First-principles data

* Hf₃GaN (Cmcm, #63): the Boltzmann equation for a metal (on r2SCAN's electron-phonon coupling, with PBEsol's spin-orbit correction) electron λ_mfp (300 K, r2SCAN, any SOC correction applied) 4.8 nm, phonon contribution to the electrical resistivity at 300 K 32.67 micro-ohm cm, r2SCAN resistivity of a square wire of width 8 nm at 300 K, including any spin-orbit correction 22.8 micro-ohm cm, Drude momentum relaxation time of electrons at 300 K in r2SCAN, with any spin-orbit coupling correction included 9.3 fs, resistivity anisotropy ρ_max/ρ_min (r2SCAN, with any spin-orbit correction) 5.35, phonon-limited resistivity at 300 K along the most conductive direction (r2SCAN, with any spin-orbit correction) 16.92 micro-ohm cm
* Ca₅Ni₂Sb (I4/mcm, #140): the Boltzmann equation for a metal (on r2SCAN's electron-phonon coupling, with PBEsol's spin-orbit correction) electron λ_mfp (300 K, r2SCAN, any SOC correction applied) 5.9 nm, phonon-limited electrical resistivity at 300 K (r2SCAN, including any spin-orbit correction) 62.71 micro-ohm cm, r2SCAN resistivity of a square wire of width 8 nm at 300 K, including any spin-orbit correction 80.6 micro-ohm cm, electron momentum relaxation time at 300 K (Drude model) 17.4 fs, resistivity anisotropy ρ_max/ρ_min (r2SCAN, with any spin-orbit correction) 3.65, phonon-limited resistivity at 300 K along the most conductive direction (r2SCAN, with any spin-orbit correction) 47.53 micro-ohm cm
* Cd₃AlO₄ (I-42m, #121): phonons alone in r2SCAN, at 300 K electron λ_mfp (300 K, r2SCAN, any SOC correction applied) 7.5 nm, phonon contribution to the electrical resistivity at 300 K 40.65 micro-ohm cm
* rocksalt yttrium arsenide: phonons alone in r2SCAN, at 300 K electron λ_mfp (300 K, r2SCAN, any SOC correction applied) 30.5 nm, phonon-limited electrical resistivity at 300 K (r2SCAN, including any spin-orbit correction) 35.57 micro-ohm cm
* Nb4SiC3 (P63/mmc): phonons alone in r2SCAN, at 300 K electron λ_mfp (300 K, r2SCAN, any SOC correction applied) 2.8 nm, phonon-limited electrical resistivity at 300 K (r2SCAN, including any spin-orbit correction) 50.48 micro-ohm cm
* theta-CuAl2 (I4/mcm): phonons alone in r2SCAN, at 300 K electron λ_mfp (300 K, r2SCAN, any SOC correction applied) 15.6 nm, phonon contribution to the electrical resistivity at 300 K 5.58 micro-ohm cm [experiment: resistivity = 6.5 μΩ cm (295 K)]
* ZrTiSi₂ (Pmn2₁, #31): phonons alone in r2SCAN, at 300 K electron λ_mfp (300 K, r2SCAN, any SOC correction applied) 15.3 nm, phonon-limited electrical resistivity at 300 K (r2SCAN, including any spin-orbit correction) 22.42 micro-ohm cm
* Nb₃B₂ (P4/mbm, #127): phonons alone in r2SCAN, at 300 K electron λ_mfp (300 K, r2SCAN, any SOC correction applied) 17.5 nm, phonon-limited electrical resistivity at 300 K (r2SCAN, including any spin-orbit correction) 8.96 micro-ohm cm
* niobium indium carbide MAX phase: phonons alone in r2SCAN, at 300 K electron λ_mfp (300 K, r2SCAN, any SOC correction applied) 6.6 nm, phonon-limited electrical resistivity at 300 K (r2SCAN, including any spin-orbit correction) 24.16 micro-ohm cm
* GaTi3N2 (P63/mmc): phonons alone in r2SCAN, at 300 K electron λ_mfp (300 K, r2SCAN, any SOC correction applied) 2.8 nm, phonon-limited electrical resistivity at 300 K (r2SCAN, including any spin-orbit correction) 76.64 micro-ohm cm
* Nb₃AlC₂ (P6₃/mmc, #194): phonons alone in r2SCAN, at 300 K electron λ_mfp (300 K, r2SCAN, any SOC correction applied) 6.6 nm, phonon-limited electrical resistivity at 300 K (r2SCAN, including any spin-orbit correction) 58.53 micro-ohm cm
* BaPb₆Sn₂ (P4/mmm, #123): the Boltzmann equation for a metal (on r2SCAN's electron-phonon coupling, with PBEsol's spin-orbit correction) electron λ_mfp (300 K, r2SCAN, any SOC correction applied) 2.6 nm, phonon-limited electrical resistivity at 300 K (r2SCAN, including any spin-orbit correction) 107.50 micro-ohm cm, r2SCAN resistivity of a square wire of width 8 nm at 300 K, including any spin-orbit correction 102.7 micro-ohm cm, Drude momentum relaxation time of electrons at 300 K in r2SCAN, with any spin-orbit coupling correction included 3.3 fs, electrical resistivity anisotropy ratio (max/min) 1.52, phonon-limited resistivity along the most conductive direction at 300 K 82.89 micro-ohm cm
* HfCuSi2 (P4/nmm): the Boltzmann equation for a metal (on r2SCAN's electron-phonon coupling, with PBEsol's spin-orbit correction) electron λ_mfp (300 K, r2SCAN, any SOC correction applied) 8.1 nm, phonon contribution to the electrical resistivity at 300 K 20.76 micro-ohm cm, r2SCAN resistivity of a square wire of width 8 nm at 300 K, including any spin-orbit correction 35.0 micro-ohm cm, Drude momentum relaxation time of electrons at 300 K in r2SCAN, with any spin-orbit coupling correction included 11.7 fs, resistivity anisotropy ρ_max/ρ_min (r2SCAN, with any spin-orbit correction) 1.79, phonon-limited resistivity at 300 K along the most conductive direction (r2SCAN, with any spin-orbit correction) 17.70 micro-ohm cm
* Ba₃Sn₅ (Cmcm, #63): the Boltzmann equation for a metal (on r2SCAN's electron-phonon coupling, with PBEsol's spin-orbit correction) electron λ_mfp (300 K, r2SCAN, any SOC correction applied) 3.1 nm, phonon-limited electrical resistivity at 300 K (r2SCAN, including any spin-orbit correction) 147.52 micro-ohm cm, r2SCAN resistivity of a square wire of width 8 nm at 300 K, including any spin-orbit correction 163.9 micro-ohm cm, electron momentum relaxation time at 300 K (Drude model) 8.22 fs, resistivity anisotropy ρ_max/ρ_min (r2SCAN, with any spin-orbit correction) 1.45, phonon-limited resistivity at 300 K along the most conductive direction (r2SCAN, with any spin-orbit correction) 132.15 micro-ohm cm
* ZrMoN (P4/nmm, #129): phonons alone in r2SCAN, at 300 K electron λ_mfp (300 K, r2SCAN, any SOC correction applied) 7.2 nm, phonon contribution to the electrical resistivity at 300 K 19.20 micro-ohm cm
* ScTi₂N₃ (P-3m1, #164): phonons alone in r2SCAN, at 300 K electron λ_mfp (300 K, r2SCAN, any SOC correction applied) 4.8 nm, phonon contribution to the electrical resistivity at 300 K 27.33 micro-ohm cm
* Nb3Mo2Ru (Cmmm): phonons alone in r2SCAN, at 300 K electron λ_mfp (300 K, r2SCAN, any SOC correction applied) 9.9 nm, phonon contribution to the electrical resistivity at 300 K 13.06 micro-ohm cm
* LaRh₃B₂ (P6/mmm, #191): phonons alone in r2SCAN, at 300 K electron λ_mfp (300 K, r2SCAN, any SOC correction applied) 4.6 nm, phonon contribution to the electrical resistivity at 300 K 31.85 micro-ohm cm
* Y₃GePo₂ (P-3m1, #164): the Boltzmann equation for a metal (on r2SCAN's electron-phonon coupling, with PBEsol's spin-orbit correction) electron λ_mfp (300 K, r2SCAN, any SOC correction applied) 6.4 nm, phonon-limited electrical resistivity at 300 K (r2SCAN, including any spin-orbit correction) 40.33 micro-ohm cm, r2SCAN resistivity of a square wire of width 8 nm at 300 K, including any spin-orbit correction 73.9 micro-ohm cm, Drude momentum relaxation time of electrons at 300 K in r2SCAN, with any spin-orbit coupling correction included 9.8 fs, resistivity anisotropy ρ_max/ρ_min (r2SCAN, with any spin-orbit correction) 1.02, phonon-limited resistivity at 300 K along the most conductive direction (r2SCAN, with any spin-orbit correction) 39.71 micro-ohm cm
* Ti2InC (P63/mmc): phonons alone in r2SCAN, at 300 K electron λ_mfp (300 K, r2SCAN, any SOC correction applied) 18.3 nm, phonon contribution to the electrical resistivity at 300 K 11.87 micro-ohm cm [experiment: resistivity = 20 μΩ cm (polycrystal, 295 K)]
* Sc₃CuAl₃Ge₂ (P-62m, #189): phonons alone in r2SCAN, at 300 K electron λ_mfp (300 K, r2SCAN, any SOC correction applied) 6.2 nm, phonon-limited electrical resistivity at 300 K (r2SCAN, including any spin-orbit correction) 31.68 micro-ohm cm
* PtAu (R-3m, #166): the Boltzmann equation for a metal (on r2SCAN's electron-phonon coupling, with PBEsol's spin-orbit correction) electron λ_mfp (300 K, r2SCAN, any SOC correction applied) 20.0 nm, phonon contribution to the electrical resistivity at 300 K 5.85 micro-ohm cm, r2SCAN resistivity of a square wire of width 8 nm at 300 K, including any spin-orbit correction 13.0 micro-ohm cm, Drude momentum relaxation time of electrons at 300 K in r2SCAN, with any spin-orbit coupling correction included 22.2 fs, resistivity anisotropy ρ_max/ρ_min (r2SCAN, with any spin-orbit correction) 1.10, phonon-limited resistivity at 300 K along the most conductive direction (r2SCAN, with any spin-orbit correction) 5.48 micro-ohm cm [experiment: Au0.5Pt0.5 (alloy): resistivity = 43.5 μΩ cm (quenched single-phase solid solution, approximate maximum near 50% Au)]
* B19 AuCd: the Boltzmann equation for a metal (on r2SCAN's electron-phonon coupling, with PBEsol's spin-orbit correction) electron λ_mfp (300 K, r2SCAN, any SOC correction applied) 10.3 nm, phonon-limited electrical resistivity at 300 K (r2SCAN, including any spin-orbit correction) 9.78 micro-ohm cm, r2SCAN resistivity of a square wire of width 8 nm at 300 K, including any spin-orbit correction 20.1 micro-ohm cm, Drude momentum relaxation time of electrons at 300 K in r2SCAN, with any spin-orbit coupling correction included 6.7 fs, electrical resistivity anisotropy ratio (max/min) 1.23, phonon-limited resistivity along the most conductive direction at 300 K 8.58 micro-ohm cm
* Zr₃CuO (Cmcm, #63): phonons alone in r2SCAN, at 300 K electron λ_mfp (300 K, r2SCAN, any SOC correction applied) 2.3 nm, phonon-limited electrical resistivity at 300 K (r2SCAN, including any spin-orbit correction) 91.73 micro-ohm cm
* CaPdIn₄ (Cmcm, #63): phonons alone in r2SCAN, at 300 K electron λ_mfp (300 K, r2SCAN, any SOC correction applied) 10.6 nm, phonon-limited electrical resistivity at 300 K (r2SCAN, including any spin-orbit correction) 15.88 micro-ohm cm
* LiPd₂Ag₃ (Cmmm, #65): phonons alone in r2SCAN, at 300 K electron λ_mfp (300 K, r2SCAN, any SOC correction applied) 39.0 nm, phonon-limited electrical resistivity at 300 K (r2SCAN, including any spin-orbit correction) 3.49 micro-ohm cm
* Ta₅N₆ (P6₃/mcm, #193): the Boltzmann equation for a metal (on r2SCAN's electron-phonon coupling, with PBEsol's spin-orbit correction) electron λ_mfp (300 K, r2SCAN, any SOC correction applied) 1.3 nm, phonon-limited electrical resistivity at 300 K (r2SCAN, including any spin-orbit correction) 156.53 micro-ohm cm, r2SCAN resistivity of a square wire of width 8 nm at 300 K, including any spin-orbit correction 132.0 micro-ohm cm, electron momentum relaxation time at 300 K (Drude model) 3.67 fs, resistivity anisotropy ρ_max/ρ_min (r2SCAN, with any spin-orbit correction) 1.50, phonon-limited resistivity at 300 K along the most conductive direction (r2SCAN, with any spin-orbit correction) 121.73 micro-ohm cm
* Nb₃Cu₂ (I4/mmm, #139): phonons alone in r2SCAN, at 300 K electron λ_mfp (300 K, r2SCAN, any SOC correction applied) 6.0 nm, phonon-limited electrical resistivity at 300 K (r2SCAN, including any spin-orbit correction) 20.51 micro-ohm cm
* SrPdIn₄ (Cmcm, #63): phonons alone in r2SCAN, at 300 K electron λ_mfp (300 K, r2SCAN, any SOC correction applied) 8.9 nm, phonon-limited electrical resistivity at 300 K (r2SCAN, including any spin-orbit correction) 20.20 micro-ohm cm
* A15 Ta₃Sb: the Boltzmann equation for a metal (on r2SCAN's electron-phonon coupling, with PBEsol's spin-orbit correction) electron λ_mfp (300 K, r2SCAN, any SOC correction applied) 5.0 nm, phonon-limited electrical resistivity at 300 K (r2SCAN, including any spin-orbit correction) 100.42 micro-ohm cm, r2SCAN resistivity of a square wire of width 8 nm at 300 K, including any spin-orbit correction 135.0 micro-ohm cm, Drude momentum relaxation time of electrons at 300 K in r2SCAN, with any spin-orbit coupling correction included 14.1 fs, resistivity anisotropy ρ_max/ρ_min (r2SCAN, with any spin-orbit correction) 1.00, phonon-limited resistivity at 300 K along the most conductive direction (r2SCAN, with any spin-orbit correction) 100.42 micro-ohm cm
* Ti₂AlN (P6₃/mmc, #194): phonons alone in r2SCAN, at 300 K electron λ_mfp (300 K, r2SCAN, any SOC correction applied) 8.3 nm, phonon contribution to the electrical resistivity at 300 K 17.93 micro-ohm cm [experiment: resistivity = 34.3 μΩ cm (300 K, residual resistivity ratio 2.8)]
* Sc₆CN₂ (C2/m, #12): phonons alone in r2SCAN, at 300 K electron λ_mfp (300 K, r2SCAN, any SOC correction applied) 6.4 nm, phonon contribution to the electrical resistivity at 300 K 31.40 micro-ohm cm